Ga2TeSe in P-3m1, +1.5% uniaxial strain along [1-100]; PBE0; computed band gap 1.69 eV; vs lab value: GaTe0.5Se0.5 (alloy, monoclinic, C2/m): band gap 1.8 eV (nanostructure, photoluminescence)
TaMo in Cmmm, +3.6% shear strain between [100] and [010]; PBE (remark: without LO-TO splitting); highest zone-center phonon 215 cm⁻¹
Cd5S2Se2Te in I-4m2; PBE; computed band gap 0.54 eV
C2CoLu2Rh in Pmmm; PBE; formation energy -0.40 eV per atom
lanthanum tristannide (LaSn3) in Pm-3m, cell parameters taken from LaPb3; RPBE (remark: doubtful); mean Fermi velocity 5.162 10⁵ m/s
WMo3S6Te2 in Imm2; r²SCAN+D3(BJ); formation energy -0.82 eV per atom
Ge3N8Si3 in C2, +0.5% [100] uniaxial strain; HSE06@PBE; computed smallest direct gap 4.326 eV
BaO6Ru2Sr in Amm2; PBE; density of states within about 0.2 eV of the Fermi level 0.590 states/eV per atom
HgS2Zn in P3m1, ε = +1.6% along [0001], all other strain components zero; PBE; energy relative to the unstrained cell 1.982 meV/atom; uniaxial stress, positive in tension 1.796 GPa
Br2OSr2 in Cmmm; PBE (remark: without LO-TO splitting); highest zone-center phonon 380 cm⁻¹
CeORbSe in Pmm2; r2SCAN; computed band gap 0.51 eV
N5Sc4Y in R-3m; r2SCAN; lowest optical phonon at the zone centre (negative if imaginary) 114.4 cm⁻¹
rock salt lanthanum monoarsenide, (001) biaxial strain, ε = -1%; PBEsol+SOC (remark: doubtful); density of states within about 0.2 eV of the Fermi level 0.118 states/eV per atom
AsMn2Na2Sb in P4mm; PBEsol; volume 20.9 Å³ per atom
HfZrO4 in I41/a, -2.4% uniaxial strain along [001]; PBEsol; computed band gap 3.95 eV
GeSSeSn in Pmc2_1, (001) biaxial strain, ε = -2%; rev-vdW-DF2 (remark: doubtful: the gap is so narrow that the bands may be inverted); hole mass (harmonic mean over directions) 0.316 m_e